1. rock-salt NaI: PBEsol E_f -1.26 eV atom⁻¹; vs lab value: formation enthalpy -288 kJ/mol (298 K)
2. thortveitite-type Mn2P2O7: B3LYP computed smallest direct gap 5.50 eV
3. CsCl-type TmCd (Pm-3m): AM05 elastic constant C33 86.3 GPa, elastic constant C44 50.7 GPa, elastic constant C66 50.7 GPa
4. cristobalite-type BPO4 (I-4, No. 82): r2SCAN+D3 length of lattice vector a 4.317 angstrom, cell length c 6.654 angstrom; vs lab value: a = 4.334 Å (high-cristobalite type)
5. PdMn (Pm-3m, No. 221): MS2 (remark: in its own antiferromagnetic order) magnetization M 0.00 Bohr magnetons per atom
6. TiCl4 (P2_1/c, No. 14): r2SCAN0 length of lattice vector a 9.948 angstrom, unit-cell parameter b 6.650 angstrom, cell length c 9.975 angstrom, interaxial angle β 102.09 degrees
7. V5Si3 (I4/mcm, No. 140), on the r2SCAN structure: RPA E_f -0.56 eV atom⁻¹; vs lab value: formation enthalpy -115 kcal/mol (tetragonal, 298 K)
8. rutile ZnF2 (P42/mnm): PBE+D3 highest vibrational frequency at Γ including longitudinal-transverse optical splitting 496 cm⁻¹
9. Al3Na5F14 (P4/mnc, No. 128): PBE V/N 12.2 Å^3/atom; vs lab value: volume 11.63 Å³/atom (diffraction)
10. NaSmP2S6 (P21/c): RPBE V/N 24.8 Å^3/atom; vs lab value: volume 21.80 Å³/atom (diffraction)
11. Pb2NbO8Se2Cl (P2_1, No. 4): PBE0 computed band gap 4.37 eV; vs lab value: Pb2NbO8Se2Cl (monoclinic): band gap 3.67 eV
12. FeTmO3 (Pnma, No. 62): revPBE (remark: 4f moments left out) spin magnetic moment of Fe 3.58 μB